{"formula": "Na2GeO3", "sg": "Cmc2_1", "xc": "revTPSS", "remark": "doubtful: it includes the strain energy of another functional's geometry", "formation energy from the elements [eV per atom]": -1.82}
{"formula": "ordered WS0.5SeTe0.5", "sg": "P3m1", "case": "P3m1 chemical order, 17% hetero-pairs", "xc": "r2SCAN+D3(BJ)", "formation energy from the elements [eV per atom]": -0.53}
{"formula": "NaYF4", "sg": "R-3m", "xc": "revTPSS", "remark": "doubtful: it includes the strain energy of another functional's geometry", "formation energy from the elements [eV per atom]": -3.65, "observed": "NaYF4 (alloy, P-6): formation enthalpy = -3.992 eV/atom (298 K, oxide melt solution calorimetry)"}
{"formula": "PbMgSe2", "sg": "Cm", "xc": "rev-vdW-DF2", "formation energy from the elements [eV per atom]": -0.73}
{"formula": "Li2TaNbO6", "sg": "R-3", "xc": "PBE", "remark": "doubtful: it includes the strain energy of another functional's geometry", "formation energy from the elements [eV per atom]": -2.61}
{"formula": "KLaHf2O6", "sg": "Pmm2", "xc": "LDA", "formation energy from the elements [eV per atom]": -3.70}
{"formula": "ordered W0.5Mo0.5O3", "sg": "P4mm", "xc": "PBEsol", "formation energy from the elements [eV per atom]": -2.10}
{"formula": "AgInSe2", "sg": "P3m1", "xc": "PBE", "formation energy from the elements [eV per atom]": -0.36, "observed": "AgInSe2 (I-42d): formation enthalpy = -241.8 kJ/mol"}
{"formula": "C3Si5", "sg": "Cm", "xc": "PBEsol", "formation energy from the elements [eV per atom]": 0.17}
{"formula": "ordered Ge0.5Sn0.5O", "sg": "P4mm", "xc": "r2SCAN", "remark": "doubtful: it includes the strain energy of another functional's geometry", "formation energy from the elements [eV per atom]": -1.26}
{"formula": "Pb2HfTaO6", "sg": "P4/mmm", "xc": "LDA", "formation energy from the elements [eV per atom]": -2.64}
{"formula": "CoNi3Si4", "sg": "R3", "xc": "SevenNet-0 (machine-learned potential)", "formation energy from the elements [eV per atom]": -0.51}
{"formula": "ordered Al0.5Ga0.5Sb0.625As0.375", "sg": "P3m1", "xc": "PBE+D3", "remark": "doubtful: it includes the strain energy of another functional's geometry", "formation energy from the elements [eV per atom]": -0.22}
{"formula": "Mn2NiCuSb2", "sg": "R3m", "xc": "PBE", "formation energy from the elements [eV per atom]": -0.06}
{"formula": "AgMn2InTe4", "sg": "I-42m", "xc": "PBEsol", "remark": "doubtful: it includes the strain energy of another functional's geometry", "formation energy from the elements [eV per atom]": -0.04}
{"formula": "CdPbSSe", "sg": "P3m1", "xc": "revPBE", "remark": "doubtful: it includes the strain energy of another functional's geometry", "formation energy from the elements [eV per atom]": -0.50}